Calculated properties

[B3LYP] cubic Pd2ZrGa in Fm-3m: formation energy = -0.80 eV per atom
[r²SCAN+D4] cubic YNiSb in F-43m: formation energy = -1.00 eV per atom
[rev-vdW-DF2] L12 TmIn3: formation energy = -0.39 eV per atom
[revPBE+D3] tetragonal CsPb2Br5: formation energy = -1.20 eV per atom
[hybrid DFT (HSE06)] tetragonal CeB4 in P4/mbm: volume = 10.8 Å³ per atom [lab value: volume 10.64 Å³/atom (diffraction)]
[BLYP] tetragonal Be4B in P4/nmm: volume = 7.9 Å³ per atom [lab value: volume 8.00 Å³/atom (diffraction)]
[DD-RSH-CAM] CsErZnSe3 in Cmcm, on the r2SCAN+rVV10 structure (remark: 4f levels left out): theoretical band gap = 3.64 eV [lab value: optical gap 2.56 eV (for the face normal to the 10.9 Å axis, at an unstated temperature, by optical absorption, on a single crystal)]
[r²SCAN+U] gillespite I (BaFeSi4O10): isotropic shear modulus = 28.6 GPa, isotropic Young's modulus = 77.4 GPa, isotropic Poisson's ratio = 0.355, elastic constant C11 = 166 GPa, elastic constant C12 = 97.4 GPa, elastic constant C13 = 59.5 GPa